{"formula": "HfCo₂Si₂", "sg": "I4/mmm", "xc": "HSE12s", "remark": "without LO-TO splitting", "ω_max(Γ) [1/cm]": 534}
{"formula": "VGa", "sg": "Cmcm", "case": "-0.75% biaxial strain in the (001) plane", "xc": "hybrid DFT (HSE06)", "remark": "without LO-TO splitting", "ω_max(Γ) [1/cm]": 335}
{"formula": "SnMgTe₂", "sg": "R3̄m", "case": "external pressure of 2 GPa", "xc": "DFT (r2SCAN)", "remark": "without LO-TO splitting", "ω_max(Γ) [1/cm]": 259}
{"formula": "silicon monosulfide (SiS)", "sg": "Cmc2₁", "case": "+3% (010) biaxial strain", "xc": "HSE06+D3(BJ)", "remark": "without LO-TO splitting", "ω_max(Γ) [1/cm]": 589}
{"formula": "HgMg₂SSe₂", "sg": "P3m1", "xc": "DFT (r2SCAN)", "remark": "without LO-TO splitting", "ω_max(Γ) [1/cm]": 321}
{"formula": "ordered Ta₀.₂Nb₀.₈", "sg": "R3̄m", "xc": "hybrid DFT (HSE06)", "remark": "without LO-TO splitting", "ω_max(Γ) [1/cm]": 192}
{"formula": "HfTi₄C₄", "sg": "I4/m", "xc": "DFT (PBEsol)", "remark": "without LO-TO splitting", "ω_max(Γ) [1/cm]": 652}
{"formula": "AuBaBSe₃", "sg": "C2/m", "case": "external pressure of 6 GPa", "xc": "DFT (PBEsol)", "remark": "without LO-TO splitting", "ω_max(Γ) [1/cm]": 767}
{"formula": "ordered K₃AuI₀.₅Br₁.₅", "sg": "C2", "xc": "DFT (PBEsol)", "remark": "without LO-TO splitting", "ω_max(Γ) [1/cm]": 138}
{"formula": "Al₆CuRh", "sg": "P4/mmm", "xc": "DFT (PBEsol)", "remark": "without LO-TO splitting", "ω_max(Γ) [1/cm]": 368}
{"formula": "MgV2I6", "sg": "C2/m", "xc": "rVV10", "remark": "without LO-TO splitting", "ω_max(Γ) [1/cm]": 228}
{"formula": "GeV2C2Sn", "sg": "P3m1", "case": "on the lattice of GeSi2C2Sn", "xc": "PET-OMat-S (machine-learned potential)", "remark": "without LO-TO splitting", "ω_max(Γ) [1/cm]": 637}
{"formula": "La4Ga2Pb3Ge3", "sg": "C2", "xc": "DFT (r2SCAN)", "remark": "without LO-TO splitting", "ω_max(Γ) [1/cm]": 228}
{"formula": "chalcopyrite copper indium sulfide", "xc": "DFT (PBEsol)", "remark": "without LO-TO splitting", "ω_max(Γ) [1/cm]": 319, "experimental value": "highest zone-centre phonon = 328 cm⁻¹ (infrared spectroscopy)"}
{"formula": "Pt₅TiP", "sg": "P4/mmm", "case": "[110], [001] shear strain component = +2.25%", "xc": "hybrid DFT (HSE06)", "remark": "without LO-TO splitting", "ω_max(Γ) [1/cm]": 358}
{"formula": "NiAs-type magnesium telluride", "case": "+1% (0001) biaxial strain", "xc": "DFT (r2SCAN)", "remark": "without LO-TO splitting", "ω_max(Γ) [1/cm]": 305}
{"formula": "ordered AlP₀.₈Sb₀.₂", "sg": "I4̄m2", "xc": "N12", "remark": "without LO-TO splitting", "ω_max(Γ) [1/cm]": 464}
{"formula": "HfMoGe", "sg": "Pnma", "case": "+1% uniaxial strain along [010]", "xc": "DFT (r2SCAN)", "remark": "without LO-TO splitting", "ω_max(Γ) [1/cm]": 308}
{"formula": "Cs2SeCl4Br2", "sg": "I4/mmm", "case": "-3% biaxial strain in the (001) plane", "xc": "DFT (r2SCAN)", "remark": "without LO-TO splitting", "ω_max(Γ) [1/cm]": 263}
{"formula": "WZnCa₂O₆", "sg": "I4/m", "xc": "DFT (PBEsol)", "remark": "without LO-TO splitting", "ω_max(Γ) [1/cm]": 843}
{"formula": "L12 Pt3In", "sg": "Pm-3m", "xc": "optB88-vdW", "remark": "without LO-TO splitting", "ω_max(Γ) [1/cm]": 175}
{"formula": "Cu2SiS3", "sg": "Cmc21", "case": "-2% uniaxial strain along [100]", "xc": "DFT (PBEsol)", "remark": "without LO-TO splitting", "ω_max(Γ) [1/cm]": 550}
{"formula": "ordered Al₀.₄In₀.₂Ga₀.₄As", "sg": "Cm", "case": "-2.4% (010) biaxial strain", "xc": "DFT (PBEsol)", "remark": "without LO-TO splitting", "ω_max(Γ) [1/cm]": 370}
{"formula": "SnZrHfS₆", "sg": "R3", "case": "external pressure of 1 GPa", "xc": "r²SCAN+D3(BJ)", "remark": "without LO-TO splitting", "ω_max(Γ) [1/cm]": 338}